Computed values

compound & symmetry & method & result & measured \\
\hline
Mg3Ru5P4 & Pm & r²SCAN & ⟨ε$_{2}$^inter⟩ (800–2500 nm) 30 & - \\
Y3Ir2PtIn2Sn & Amm2 & r²SCAN & absorptive part of the interband relative permittivity at 3 eV 14; absorptive part of the interband relative permittivity at 5 eV 7.8 & - \\
trigonal Ba$_{2}$NiSn$_{6}$ & P-3m1 & r²SCAN & V/N 29.2 Å^3/atom & - \\
monoclinic C$_{9}$H$_{14}$N$_{4}$O$_{3}$ & Pc & r2SCAN+rVV10 shifted to the HSE06 gap & refractive index for 589 nm light polarised at an angle of 30° to the a-axis 1.60; n (E ∥ b, λ = 589 nm) 1.69; n(589 nm) at 56° from c 1.71 & - \\
orthorhombic Sr$_{2}$Pt$_{2}$Sb & Immm & r2SCAN+rVV10 & electronic density of states at the Fermi level N(E$_{F}$) 0.18 per eV per atom & - \\
orthorhombic Y$_{2}$TeSe$_{2}$ & Immm & r2SCAN+rVV10 & electron DOS mass m$_{de}$ 0.53 m₀; electron effective density of states (Nc) at 300 K 9.7e+18 cm^-3; energy offset of the second conduction band from the first 0.77 eV; m$_{h}$ 0.59 m₀; effective hole mass for density of states calculations 1.4 m₀; VB effective density of states at 300 K 4.2e+19 cm^-3 & - \\
monoclinic Mg$_{2}$VN$_{3}$ & C2/c & r²SCAN & average Bader charge of Mg 1.71 e; average Bader charge of V 2.02 e; average Bader charge of N -1.82 e & - \\
monoclinic Na$_{3}$Ho$_{2}$SbSe$_{6}$ & C2/m & r2SCAN+rVV10 & V/N 25.0 Å^3/atom & - \\
monoclinic NaTiBr$_{4}$ & P2/m & r2SCAN+U+rVV10 shifted to the HSE06 gap & direct optical absorption onset E$_{onset}$ at 1 μm⁻¹ 2.91 eV; calculated excess of the optical onset over the energy gap 0.10 eV; direct optical absorption onset E$_{onset}$ at 10 μm⁻¹ 3.76 eV; direct absorption coefficient at 589 nm 0.00 per μm; ideal solar cell efficiency for a 0.5 μm thick absorber with direct absorption only 3.3 % & - \\
orthorhombic Y$_{2}$CuInTe$_{4}$ & Cmcm & r2SCAN+rVV10 shifted to the HSE06 gap & long-wavelength index of refraction 3.26; high-frequency dielectric constant ε$_{∞}$ 10.6; refractive index at 589 nm 3.96; optical anisotropy Δn in the long-wavelength limit 0.067; birefringence at 589 nm 0.225; direct optical absorption onset E$_{onset}$ at 1 μm⁻¹ 1.21 eV & - \\
wurtzite indium mononitride & P6$_{3}$mc & r²SCAN & C$_{11}$ 224 GPa; C$_{12}$ 110 GPa; C$_{13}$ 91.5 GPa; C$_{33}$ 227 GPa; C$_{44}$ 50.8 GPa & C12 = 104 GPa (298 K); InN (P63mc): C11 = 225 GPa (film, grazing-incidence inelastic x-ray scattering), C13 = 108 GPa (film, grazing-incidence inelastic x-ray scattering), C33 = 265 GPa (film, grazing-incidence inelastic x-ray scattering), C44 = 55 GPa (film, grazing-incidence inelastic x-ray scattering) \\
tetragonal Ta$_{3}$Nb$_{4}$Zn & P4/mmm & r²SCAN & intraband plasma frequency 5.59 eV; root-mean-square Fermi velocity 4.28 ×10⁵ m/s; ρ$_{0}$ × λ 7.28 ×10⁻¹⁶ Ω m²; minimum plasma energy ħω_p 3.80 eV; plasma frequency along the direction where it is highest 6.30 eV; resistivity × MFP along the best axis 5.77 ×10⁻¹⁶ Ω m² & - \\